{"compound": "Ba3WO5I2", "space_group": "Imm2", "method": "r2SCAN", "magnetic moment [μB per atom]": 0.0}
{"compound": "CaGaHSn", "space_group": "P3m1", "method": "r²SCAN with spin-orbit coupling", "signed inversion gap at the r2SCAN level (positive if normal, negative if inverted) [eV]": 1.08}
{"compound": "KAgO", "space_group": "I4/mmm", "system": "carriers: holes", "method": "PBEsol, with the gap widened to HSE06's", "electronic part of the relative permittivity after widening the bandgap to that of HSE06": 3.4, "static relative permittivity εr with the bandgap opened to match HSE06": 5.8}
{"compound": "PdCu3Be2", "space_group": "P4/mmm", "method": "r2SCAN", "magnetic moment [μB per atom]": 0.0}
{"compound": "C2O7Ti2", "space_group": "C2/m", "method": "r²SCAN+D4", "remark": "without LO-TO splitting", "ω_max(Γ) [cm-1]": 1710}
{"compound": "antifluorite potassium chloroplatinate", "method": "G0W0 from r²SCAN (with r²SCAN's spin-orbit coupling added)", "calculated lowest direct energy gap at the G0W0 level including spin–orbit interaction [eV]": 4.03, "calculated Eg,dir − Eg (G0W0+SOC) [eV]": 0.00}
{"compound": "NaAlSnS4", "space_group": "I-4", "method": "r2SCAN", "heat of formation [eV per atom]": -1.0}
{"compound": "Li2FeTcO6", "space_group": "R3", "method": "r²SCAN+U", "calculated energy gap [eV]": 1.2}
{"compound": "Br6Cu2Sn", "space_group": "R-3", "method": "HSE06 with spin-orbit coupling", "signed inversion gap at the HSE06 level (positive if normal, negative if inverted) [eV]": 1.15, "Eg (HSE06+SOC) [eV]": 1.12, "HSE06 topological band gap [eV]": 0.00}
{"compound": "AsBa2LaO6", "space_group": "Fm-3m", "method": "r²SCAN, of the electrons alone, at long wavelengths", "optical refractive index": 2.048, "birefringence δ": 0.000}
{"compound": "barium indium niobate", "space_group": "Fm-3m", "method": "HSE06", "calculated smallest direct gap [eV]": 5.17}
{"compound": "RhSi3Y", "space_group": "I4mm", "method": "linear response in r²SCAN", "e-ph coupling parameter λ from the r²SCAN meta-GGA": 0.49}
{"compound": "Hg2Na3Pb2Tb", "space_group": "Fmmm", "method": "r2SCAN", "density [g/cc]": 8.37, "total density of states (TDOS) at EF [per eV per atom]": 0.295}
{"compound": "BiNbO6Sr2", "space_group": "P2_1/c", "method": "r2SCAN", "V/N [Å^3/atom]": 15}
{"compound": "Zr2TiAlH", "space_group": "P4/mmm", "method": "linear response in PBEsol", "dimensionless e-ph coupling constant": 0.59}
{"compound": "lithium tellurite", "space_group": "Cmc2_1", "method": "r²SCAN+rVV10", "static dielectric constant": 7}
{"compound": "Bi3Mg4Na4Sb", "space_group": "Pmc2_1", "method": "r2SCAN", "heat of formation [eV per atom]": -0.5}
{"compound": "AsNa3O2S2", "space_group": "Cm", "method": "r²SCAN+rVV10", "V/N [Å^3/atom]": 19}
{"compound": "Rb3C6H2", "space_group": "R-3m", "method": "r²SCAN+rVV10, from the optical spectrum", "free-carrier plasma frequency ωp [eV]": 3.30}
{"compound": "barium zinc niobium oxide", "space_group": "P-3m1", "method": "r2SCAN", "highest Γ-point phonon frequency without LO–TO splitting [cm-1]": 785, "position of the strongest Raman peak between 120 and 400 cm⁻¹ [cm-1]": 374, "absolute Raman efficiency of the dominant line in the 120–400 cm⁻¹ window [10⁻⁹ per cm and steradian]": 88.4, "total Raman scattering efficiency in the 120–400 cm⁻¹ range (excluding LO modes) [10⁻⁹ per cm and steradian]": 118.5, "integrated intensity of the strongest Raman peak between 120 and 400 cm⁻¹ relative to the whole spectrum [%]": 14, "observed": "highest zone-centre phonon = 783.7 cm⁻¹ (powder, 295 K, Raman)"}
{"compound": "cesium monoxide", "space_group": "Fm-3m", "method": "HSE06", "calculated energy gap [eV]": 2.8, "observed": "Cs2O (R-3m): band gap = 2.0 eV (approximate)"}
{"compound": "Li4B3C", "space_group": "P-3m1", "method": "r²SCAN+rVV10", "density [g/cc]": 1.50, "E_compound − E_competing phases [meV atom⁻¹]": 97, "cohesive energy per atom [eV per atom]": 4.33, "total density of states (TDOS) at EF [per eV per atom]": 0.11}
{"compound": "Ba2Tl3Ga", "space_group": "Cm", "method": "r2SCAN", "magnetic moment [μB per atom]": 0.0}
{"compound": "PPdSr", "space_group": "P6_3/mmc", "method": "r²SCAN+rVV10", "smallest principal value of ħω_p [eV]": 0.93, "fraction of incident solar radiation absorbed by a flat surface [%]": 47, "−Re(ε)/Im(ε) at a wavelength of 633 nm": 0.13, "reflectivity R(λ = 633 nm) [%]": 52}